Calculated properties

[r2SCAN] hexagonal WNbC2 (space group P-6m2, #187): resistivity times mean free path, ρλ (in the basal plane) = 8.372 10⁻¹⁶ Ω m², resistivity times mean free path, ρλ (along c) = 30.21 10⁻¹⁶ Ω m²
[PBE] hcp magnesium (space group P6_3/mmc, #194) (remark: doubtful): mean Fermi velocity = 9.212 10⁵ m/s
[PBEsol] trigonal ordered Ga0.5Al0.5P (space group P3m1, #156), at 2 GPa (remark: without LO-TO splitting): top optical phonon = 448 cm-1
[revTPSS] rock-salt TaC (space group Fm-3m), at 6 GPa: volume = 10.9 Å³/atom; vs measured: TaC (Fm-3m) at ambient pressure: volume = 11.04 Å³/atom (diffraction)
[PET-OMAD-S (machine-learned potential)] body-centered cubic lithium metal, -1.6% biaxial strain in the (001) plane: volume = 20.3 Å³/atom; vs measured: unstrained Li (Im-3m): volume = 21.61 Å³/atom (293 K, diffraction)
[r2SCAN] γ′-TaCo3, +1% uniaxial strain along [001]: density of states within about 0.2 eV of the Fermi level = 0.691 states/eV per atom, mean Fermi velocity = 3.003 10⁵ m/s, Drude plasma energy (mean over directions) = 4.416 eV, Drude plasma energy (in the basal plane) = 4.391 eV, Drude plasma energy (along c) = 4.466 eV, resistivity times mean free path, ρλ (mean over directions) = 10.84 10⁻¹⁶ Ω m²
[r2SCAN] trigonal WSiC2 (space group P3m1, #156): density = 8.421 g/cm³, mean distance to the nearest neighbour = 1.933 Å, lattice constant a = 3.101 Å, lattice constant c = 5.586 Å, mean distance from the Si site to its 4 nearest neighbours = 1.895 Å
[PET-OMAD-S (machine-learned potential)] TaTi2B6 (space group R-3m): shear modulus (Hill average) = 236.5 GPa, Young's modulus (Hill average) = 535.1 GPa, highest zone-centre vibration of the computed cell = 888.5 cm⁻¹, energy of mixing from TiB2 and TaB2 in the P6/mmm structure = -32.43 meV/atom, Poisson's ratio (Hill average) = 0.132, longitudinal speed of sound in a polycrystal = 8.709 km/s